Computed values

1. InMo$_3$N$_5$ (P4/mmm, no. 123): DFT (r2SCAN) formation energy -0.14 eV atom⁻¹
2. CoSnNbO6 (P321): r2SCAN+U+rVV10 formation energy -2.13 eV atom⁻¹
3. CrAgIn$_8$ (Cmcm, no. 63): DFT (r2SCAN) formation energy 0.00 eV atom⁻¹
4. KFeO2 (R3): hybrid DFT (HSE06) formation energy -1.71 eV atom⁻¹; vs observed: KFeO2 (Pbca): formation enthalpy = -691 kJ/mol (298 K, thermochemical tables)
5. In$_2$NbO$_3$ (P2$_1$/c, no. 14): DFT (r2SCAN) formation energy -1.92 eV atom⁻¹
6. Cu$_2$ZnMnIn$_2$O$_6$ (Pm, no. 6): r2SCAN+U formation energy -1.56 eV atom⁻¹
7. RuWO4N (P-1): r2SCAN+rVV10 formation energy -1.53 eV atom⁻¹
8. AuGaSiO$_5$ (P2/m, no. 10): DFT (r2SCAN) formation energy -1.75 eV atom⁻¹
9. Mg3O2(TeO3) (P-3m1): r2SCAN+rVV10 formation energy -2.04 eV atom⁻¹
10. Fr2Nd2MgCdPo6 (P3m1): r2SCAN+rVV10 formation energy -1.08 eV atom⁻¹
11. V$_3$Mn (R$\bar{3}$m, no. 166): DFT (r2SCAN) formation energy -0.07 eV atom⁻¹
12. Ag$_2$Cu$_3$O$_6$ (C2/m, no. 12): DFT (r2SCAN) formation energy -0.45 eV atom⁻¹